Simulation summary

h-boron nitride (space group P6₃/mmc), +2% [112̄0] uniaxial strain; DFT-r2SCAN; calculated electronic band gap 4.1 eV; vs lab value: unstrained BN (P63/mmc): optical gap = 5.96 eV (deep-UV photoluminescence)
orthorhombic GeO₂ (germanium oxide) (space group Ima2); DFT-PBE; CBM effective mass 0.62 m0
CdI2-type magnesium iodide, biaxially strained by -1.6% in the (0001) plane; r2SCAN+rVV10; E(ε) − E(0) 3.634 meV/atom; mean in-plane normal stress in the tension-positive convention -1.072 GPa
rhombohedral CoNi₂Al (space group R3̄m); DFT (LDA); near-Fermi-level density of states (DOS, window half-width ≈ 0.2 eV) 0.974 states/eV per atom; avg. Fermi velocity vF 2.891 10⁵ m/s; spin polarization near EF -40.22 %; maximum atom-resolved spin moment 1.566 Bohr magnetons